1. ZrSe3 (zirconium triselenide) (space group No. 11): GFN1-xTB (tight binding) (remark: without LO-TO splitting) highest optical phonon frequency at Γ 247 cm-1; vs measured: highest zone-centre phonon = 302 cm⁻¹ (monoclinic quasi-1D ZrSe3, 300 K, Raman scattering)
2. In2N (space group P63mc), on the lattice of Sc2N: hybrid DFT (HSE06) (remark: without LO-TO splitting) highest optical phonon frequency at Γ 338 cm-1
3. PtCdAg2 (space group No. 187): DFT-PBEsol (remark: without LO-TO splitting) highest optical phonon frequency at Γ 180 cm-1
4. Ga5N3PAs (space group No. 44): DFT-PBEsol (remark: without LO-TO splitting) highest optical phonon frequency at Γ 557 cm-1
5. zinc-blende gallium arsenide, +6.75% [001]/[110] shear strain: AM05 (remark: without LO-TO splitting) highest optical phonon frequency at Γ 274 cm-1; vs measured: unstrained GaAs (F-43m): highest zone-centre phonon = 269 cm⁻¹ (far-infrared ellipsometry)
6. Ca2CdSeO6 (space group No. 146), same cell size and shape as Ca2CdTeO6: r2SCAN+D3(BJ)-ATM (remark: without LO-TO splitting) highest optical phonon frequency at Γ 644 cm-1
7. Sb3O4I (space group No. 123): DFT-PBEsol (remark: without LO-TO splitting) highest optical phonon frequency at Γ 489 cm-1
8. LaLuCu2O2Se2 (space group P4mm), -1.6% uniaxial strain along [100]: r2SCAN+D4 (remark: without LO-TO splitting) highest optical phonon frequency at Γ 510 cm-1